First-principles data

1. silica in P6222, +1% uniaxial strain along [1-100]: GGA-PBE volume 14.1 Å³/atom [measured: unstrained SiO2 (P6222): volume 13.23 Å³/atom (diffraction)]
2. Mn2STe in Pm, +0.75% uniaxial strain along [100]: GGA-PBE volume 25.4 Å³/atom
3. TaWMo in Fmm2, +3% biaxial strain in the (001) plane: MACE-MPA-0 (machine-learned potential) energy relative to the unstrained structure 36.98 meV per atom, ⟨σ_∥⟩ (tension positive) 10.90 GPa
4. Hg3S2Se in P3m1, at 4 GPa: Stillinger-Weber (force field) volume 24.6 Å³/atom
5. hcp Ni in P63/mmc: GGA-PBEsol (remark: doubtful) average DOS within approximately ±0.2 eV of the Fermi level 1.980 states/eV per atom, average Fermi velocity 2.152 10⁵ m/s
6. ordered Sr0.5Ca0.5GaHF4 in I4/mmm, +1% biaxial strain in the (100) plane: GGA-PBE calculated minimum vertical band gap 4.527 eV
7. ordered CdSn0.5Ge0.5O3 in R3, +2.4% biaxial strain in the (0001) plane, other dimensions held: HSE06@PBE calculated minimum vertical band gap 2.311 eV
8. ordered HfGe0.5Si0.5O4 in Pm: GGA-PBEsol shortest Ge–neighbor distance in the first coordination shell 1.885 Å, first-shell Ge bond distance (max.) 1.965 Å
9. cadmium ferrite in I41/amd, +1% biaxial strain in the (001) plane: GGA-PBEsol magnetic moment per atom 0.00 μB/atom
10. ordered Hf0.5Zr0.5S0.75Se1.25 in P3m1, +2% biaxial strain in the (0001) plane: DFT-LDA volume 23.5 Å³/atom
11. WCr2B3 in Amm2: PBE+rVV10L (remark: doubtful: it includes the strain energy of another functional's geometry) ΔE_f -0.46 eV per atom
12. BaSrHf2O6 in P4/mmm, +3% biaxial strain in the (001) plane: HSE06@PBE calculated minimum vertical band gap 5.480 eV
13. FeCo7 in Fmmm: MACE-MPA-0 (machine-learned potential) lowest zone-center optical phonon frequency (negative if imaginary) 125.5 cm⁻¹
14. aluminum antimonide, +3% biaxial strain in the (111) plane, other dimensions held: HSE06@PBE calculated minimum vertical band gap 1.533 eV [measured: unstrained AlSb (zincblende, F-43m): smallest direct gap 2.22 eV]
15. Ta2NbP3 in Amm2: SevenNet-0 (machine-learned potential) volume 16.0 Å³/atom
16. KHP2O6 in R32: MACE-MPA-0 (machine-learned potential) (remark: without LO-TO splitting) highest Γ-point phonon frequency 1088 cm⁻¹
17. Mo3ReS5Se3 in P3m1, +1% uniaxial strain along [1-100]: PBE+D3(BJ) average DOS within approximately ±0.4 eV of the Fermi level 0.245 states/eV per atom, spin polarization ratio near the Fermi energy 19.19 %, largest on-site spin moment 0.348 Bohr magnetons, energy relative to the unstrained structure 0.802 meV per atom, longitudinal stress in uniaxial tension (+) or compression (−) 1.394 GPa
18. AlTaS4 in Cmmm: SevenNet-0 (machine-learned potential) (remark: without LO-TO splitting) highest Γ-point phonon frequency 403 cm⁻¹
19. Sc2Au2O3Se3 in C2, +1% uniaxial strain along [100]: GGA-PBEsol volume 17.6 Å³/atom
20. WMoS4, sheet, -1.5% uniaxial strain along a shortest lattice vector: GGA-PBEsol (remark: doubtful) conduction-band effective mass 0.49 mₑ
21. SnNCl in P3m1, -1% uniaxial strain along [1-100]: PET-OMAD-S+D3(BJ) (machine-learned potential) volume 17.1 Å³/atom
22. B1 lead sulfide, +0.75% uniaxial strain along [001]: PET-OMat-S (machine-learned potential) (remark: without LO-TO splitting) highest Γ-point phonon frequency 43 cm⁻¹ [measured: unstrained PbS (Fm-3m): highest zone-centre phonon 65.04 cm⁻¹ (300 K, zone-centre TO phonon)]
23. ordered Sn0.5Ge0.25Si0.25 in Pmm2: GGA-PBEsol average DOS within approximately ±0.2 eV of the Fermi level 0.068 states/eV per atom
24. CdZn6O7 in Imm2, +2.4% biaxial strain in the (010) plane: GGA-PBEsol (remark: doubtful: the gap is so narrow that the bands may be inverted) conduction-band effective mass 0.07 mₑ
25. Fe7PtPd6 in P4/mmm, -0.75% biaxial strain in the (001) plane: GGA-PBEsol magnetic moment per atom 1.61 μB/atom
26. ZnSc2O4 in Fd-3m: SevenNet-l3i5 (machine-learned potential) longitudinal wave speed c_L in a polycrystal 7.411 km s⁻¹, shear sound speed (polycrystalline) 3.980 km s⁻¹, Debye temperature from elastic constants 574.9 K
27. zirconium germanate in P21/c: rigid-ion Morse (force field) bulk modulus K 264 GPa [measured: ZrGeO4 (I41/a): bulk modulus 238 GPa (high-pressure angle-dispersive powder X-ray diffraction)]
28. CsKMnH6 in F-43m: PET-OMat-S+D3(BJ) (machine-learned potential) modulus of rigidity (Hill average) 5.07 GPa, E_Hill 13.64 GPa, c11 22.57 GPa, c12 10.73 GPa, c44 4.57 GPa
29. ordered AlAs0.5Sb0.5 in C222, -1.5% uniaxial strain along [100]: GGA-PBEsol volume 25.8 Å³/atom
30. silver plumbite in C2/c: CHGNet 0.3.0 (machine-learned potential) volume 18.5 Å³/atom [measured: volume 17.34 Å³/atom (diffraction)]
31. ZrTi2MoN4 in R3m: PW91 (remark: doubtful: it includes the strain energy of another functional's geometry) ΔE_f -1.60 eV per atom
32. ordered Sc0.6In0.2Al0.2N in Cm, +3.6% biaxial strain in the (100) plane, other dimensions held: GGA-PBEsol harmonic average of the effective mass of holes over crystal directions 0.527 mₑ